Calculated properties

rhombohedral Sr2LaNbO6 [R-3, No. 148], keeping the Ba2LaNbO6 lattice
functional: PBEsol
lowest q = 0 optical phonon frequency ν_opt (minus sign if imaginary): 79.18 cm⁻¹
ε∞ (isotropic average): 4.655
mean long-wavelength refractive index: 2.158
refractive index difference ne − no: 0.006

HfVAl [P4/nmm]
functional: r2SCAN-L
electronic density of states near the Fermi level (within about 0.2 eV): 0.854 states/eV per atom

tetragonal Ba2HfO4 [I4/mmm, No. 139]
functional: PBEsol
remark: without LO-TO splitting
highest Γ-point phonon frequency: 541 cm⁻¹

Mg5ZnS2Te4 [P3m1], +2.4% biaxial strain in the (0001) plane
functional: PET-MAD-S 1.6 (machine-learned potential)
lowest q = 0 optical phonon frequency ν_opt (minus sign if imaginary): 22.17 cm⁻¹

rock-salt hafnium nitride, +5.4% [001]/[110] shear strain
functional: vdW-DF3-opt2
electronic density of states near the Fermi level (within about 0.2 eV): 0.295 states/eV per atom
mean magnitude of the group velocity on the Fermi surface: 10.86 10⁵ m/s
ΔE vs. the undeformed cell: 12.78 meV/atom
τ: 6.522 GPa

tetragonal Sr2ScO4 [I4/mmm, No. 139]
functional: HSE06
compression modulus: 109 GPa

Sc3NiIn2 [P4/mmm]
functional: r2SCAN+rVV10
cell volume per atom: 19.8 Å³/atom

cubic Cs3TeO4F [P-43m, No. 215], +1.5% (111) biaxial strain
functional: PBEsol
remark: without LO-TO splitting
highest Γ-point phonon frequency: 763 cm⁻¹

cubic N2H8AtCl [F-43m, No. 216], at 1.5 GPa
functional: r2SCAN+D3(BJ)
remark: without LO-TO splitting
highest Γ-point phonon frequency: 3262 cm⁻¹

orthorhombic Li2HgSiSe2Te2 [Fmm2, No. 42]
functional: DSH+SOC
calculated min. direct gap: 1.619 eV

tetragonal AgInSiSe4 [I-4, No. 82]
functional: HSE06
calculated min. direct gap: 2.298 eV

monoclinic MgCdZnTe3 [P2, No. 3]
functional: HSE06
calculated E_gap: 1.47 eV

orthorhombic Al2Te5 [Cmc21, No. 36], +1% (001) biaxial strain
functional: HSE06+D3
calculated E_gap: 1.59 eV

trigonal MgZn5O6 [P3m1, No. 156]
functional: PBEsol
remark: without LO-TO splitting
highest Γ-point phonon frequency: 597 cm⁻¹

CsRbNa2Ti2O6 [Amm2]
functional: r2SCAN
remark: without LO-TO splitting
highest Γ-point phonon frequency: 810 cm⁻¹

monoclinic La4Se3SCl4 [Pm, No. 6], -1.2% (001) biaxial strain
functional: r2SCAN+D3(BJ)
calculated min. direct gap: 1.786 eV

rhombohedral In4AlN2As3 [R3m, No. 160]
functional: PBEsol
ΔHf: 0.07 eV/atom

tetragonal SrMn2As2 [I4/mmm, No. 139], at 0.5 GPa
functional: HSE06
calculated E_gap: 0.99 eV

β-Ge3N4 [P63/m]
functional: r2SCAN
lowest q = 0 optical phonon frequency ν_opt (minus sign if imaginary): 114.5 cm⁻¹
mean κ_lat (T = 300 K): 59.28 W/m·K
basal-plane (⊥ c) lattice thermal conductivity at room temperature: 37.34 W/m·K
phonon thermal conductivity along the c-axis at room temperature: 103.2 W/m·K
orientation-averaged phonon thermal conductivity at room temperature for isotopically pure material: 69.07 W/m·K

rhombohedral CdAlSbSe [R3m, No. 160]
functional: revM11
calculated min. direct gap: 5.353 eV

D019 MoRh3 [P63/mmc, No. 194]
functional: SevenNet-0 (machine-learned potential)
cell volume per atom: 14.5 Å³/atom
observed: volume 14.02 Å³/atom (diffraction)

cubic RuSn [P213, No. 198]
functional: PET-OMAD-S (machine-learned potential)
cell volume per atom: 16.8 Å³/atom

OsSb2 [Pnnm]
functional: PBEsol
cell volume per atom: 21.3 Å³/atom
observed: volume 21.26 Å³/atom (diffraction)

cubic TiAuZnAl [F-43m, No. 216]
functional: HSE06
elastic modulus C44: 41.45 GPa
Poisson's ratio (Voigt–Reuss–Hill average): 0.432

trigonal ordered Ba2BO3Br0.5Cl0.5 [P3m1, No. 156]
functional: HSE06
cell volume per atom: 20.6 Å³/atom

tetragonal PbBe4SSe4 [I-4m2, No. 119]
functional: r2SCAN
remark: without LO-TO splitting
highest Γ-point phonon frequency: 579 cm⁻¹

cubic MgZrIrCo [F-43m, No. 216], +3% (110) biaxial strain
functional: r2SCAN
remark: without LO-TO splitting
highest Γ-point phonon frequency: 317 cm⁻¹

rhombohedral Hf5Ga2C3 [R-3m, No. 166], at 12 GPa
functional: r2SCAN
remark: without LO-TO splitting
highest Γ-point phonon frequency: 665 cm⁻¹

tetragonal NaAgZnSnS4 [I-4, No. 82]
functional: BLYP
cell volume per atom: 26.4 Å³/atom

trigonal Zr3C2 [P-3m1, No. 164], +1.5% (11-20) biaxial strain
functional: PET-MAD-S 1.6 (machine-learned potential)
lowest q = 0 optical phonon frequency ν_opt (minus sign if imaginary): 114.5 cm⁻¹

BaIr2Sb2 [I4/mmm]
functional: PBEsol+SOC
electronic density of states near the Fermi level (within about 0.2 eV): 0.555 states/eV per atom

tetragonal ordered In0.5Ga0.25Al0.25As [P-4m2, No. 115]
functional: r2SCAN
Debye temperature ΘD from the average sound velocity: 300.7 K